Calculated properties

Within SevenNet-0 (machine-learned potential), Ba₂CuP₂O₈ in C2/m, No. 12 (remark: not the ground state) is found to have a mean atomic volume of 17 Å³/atom.
Within HSE, AgZnGaTe₃ in P1, No. 1 is found to have a mean atomic volume of 30 Å³/atom.
ZrV₃Mo₂Ge₄ in Amm2, No. 38 was studied in r²SCAN, where its mean atomic volume equals 15 Å³/atom.
Pb₅STeSe₃ in Imm2, No. 44 was studied in BLYP, where its mean atomic volume equals 34 Å³/atom.
Within GGA-PBEsol, Nb₄InC₂P in P6̄m2, No. 187 is found to have a mean atomic volume of 14 Å³/atom.
Sc₃Rh₂Al in P4/mmm, No. 123 was studied in GGA-PBEsol, where its mean atomic volume equals 17 Å³/atom.
LuCuSrSe₃ in Cmcm, No. 63 was studied in PET-OMat-S (machine-learned potential), where its mean atomic volume equals 24 Å³/atom.
NaLiTaNbTe₄ in C2/m, No. 12 was studied in GGA-PBEsol, where its mean atomic volume equals 23 Å³/atom.
CmCdO2 in P4/mmm was studied in TM, where its mean atomic volume equals 15 Å³/atom.
ordered Hf₀.₈Zr₀.₂Co in P4/mmm, No. 123 was studied in MACE-MPA-0 (machine-learned potential), where its mean atomic volume equals 16 Å³/atom.
Within r²SCAN, Y₂PtSi in Amm2, No. 38 is found to have a mean atomic volume of 22 Å³/atom.
RuZn4 in I4/m was studied in r²SCAN, where its mean atomic volume equals 14 Å³/atom.
Within GGA-PBEsol, CuRe₂Co₃Si₃ in Amm2, No. 38 is found to have a mean atomic volume of 12 Å³/atom.
Within GGA-PBEsol, BaCaBi in P4/nmm is found to have a mean atomic volume of 38 Å³/atom.
Within GGA-PBEsol, Pb2TeO5 in C2/m is found to have a mean atomic volume of 17 Å³/atom. In the lab, Pb2TeO5 (Cc) shows a volume of 14.62 Å³/atom (diffraction).
In₂Al₂NAs₃ in Pmm2, No. 25 was studied in GGA-PBEsol, where its mean atomic volume equals 22 Å³/atom.
Within HSE06+D3, ordered InSe₀.₅S₀.₅ in P1, No. 1 (remark: doubtful: it relaxed to a cell whose proportions differ from the given one's by over 8%) is found to have a mean atomic volume of 27 Å³/atom.
Within PET-OMat-S (machine-learned potential), Ga₂BiSbS₄ in P2/m, No. 10 is found to have a mean atomic volume of 24 Å³/atom.
Na2AgAuTe2 in P-6m2 was studied in r²SCAN, where its mean atomic volume equals 26 Å³/atom.
Ti6CuGa2 in P-62m was studied in HSE, where its mean atomic volume equals 16 Å³/atom.
Within SevenNet-l3i5 (machine-learned potential), CeRuSn in C2/m is found to have a mean atomic volume of 23 Å³/atom.
delafossite AgAlO₂ in R3̄m, No. 166 was studied in PBEsol+D3(BJ), where its mean atomic volume equals 11 Å³/atom. Measurements on AgAlO2 (P63/mmc) find a volume of 11.09 Å³/atom (diffraction).
Within GGA-PBEsol, Zr₆Ga₂Al in P6̄2m, No. 189 is found to have a mean atomic volume of 20 Å³/atom.
Within PET-MAD-S 1.6+D3(BJ) (machine-learned potential), 12H-CdI₂ in P3̄m1, No. 164 is found to have a mean atomic volume of 36 Å³/atom. When CdI2 (P3m1) is measured, the volume is 35.47 Å³/atom (diffraction).
PbSe in P6₃/mmc, No. 194 was studied in r2SCAN+rVV10, where its mean atomic volume equals 29 Å³/atom. In the lab, PbSe (Fm-3m) shows a volume of 28.45 Å³/atom (120 K, diffraction).
InSbTe₃ in P2/m, No. 10 was studied in rev-vdW-DF2, where its mean atomic volume equals 32 Å³/atom.
Within HSE, Cs2Cd2SnTe4 in C2/m is found to have a mean atomic volume of 39 Å³/atom.
Within PET-OMat-S+D3(BJ) (machine-learned potential), WSSe in Pnnm, No. 58 is found to have a mean atomic volume of 19 Å³/atom.
Within GGA-PBEsol, WTiSi2C4 in P3m1 is found to have a mean atomic volume of 12 Å³/atom.
Within r²SCAN, 3R-LaCuO₂ is found to have a mean atomic volume of 18 Å³/atom. Experiment gives it a volume of 18.10 Å³/atom (diffraction).
PbZnSe2 in P63mc was studied in r2SCAN+rVV10, where its mean atomic volume equals 27 Å³/atom.
Within rVV10, Bi₂Sb₃GaTe₉ in Cm, No. 8 is found to have a mean atomic volume of 34 Å³/atom.